First-principles data

[HSEsol] monoclinic Ge2O6Zr (C2/c), La incorporated on the Zr sublattice (La_Zr), sublattice concentration 1/4: calculated largest energy gap near the Fermi level = 4.945 eV, calculated energy gap between occupied and unoccupied states = 0.409 eV, net spin magnetisation per cell = 1 Bohr magnetons, maximum local spin moment = 0.344 Bohr magnetons
[MS-PBEl] tetragonal AgGa2LiSe4 (I-4): calculated largest energy gap near the Fermi level = 1.624 eV, calculated energy gap between occupied and unoccupied states = 1.624 eV [measured: Li0.5Ag0.5GaSe2 (alloy, I-42d): band gap = 2.2 eV]
[GGA-PBEsol] monoclinic Cd5PbS6 (Pm), neutral S vacancy (V_S) (site 4 of 6), 24-atom supercell: calculated largest energy gap near the Fermi level = 1.150 eV, calculated energy gap between occupied and unoccupied states = 1.150 eV
[evGW0@PBEsol] monoclinic GeLaO5Sc (C2/c): calculated largest energy gap near the Fermi level = 6.464 eV, calculated energy gap between occupied and unoccupied states = 6.464 eV
[r2SCAN meta-GGA] Ca3As2P (P-62m), neutral Ca vacancy (site 2 of 2), 36-atom cell: calculated largest energy gap near the Fermi level = 0.241 eV, calculated energy gap between occupied and unoccupied states = 0.000 eV
[HSE06 hybrid DFT] trigonal Na3P2SbSr3 (P31m), S incorporated on the P sublattice (S_P), sublattice concentration 1/6: calculated largest energy gap near the Fermi level = 1.418 eV, calculated energy gap between occupied and unoccupied states = 0.000 eV
[DD-r²SCANH] orthorhombic O3SiZn (Ibam): calculated largest energy gap near the Fermi level = 7.771 eV, calculated energy gap between occupied and unoccupied states = 7.771 eV
[HSE06 hybrid DFT] cinnabar-type HgTe, As incorporated on the Hg sublattice (As_Hg), sublattice concentration 1/12: calculated largest energy gap near the Fermi level = 0.323 eV, calculated energy gap between occupied and unoccupied states = 0.000 eV [measured: undoped HgTe (F-43m): band gap = 0 eV (a semimetal, at an unstated temperature)]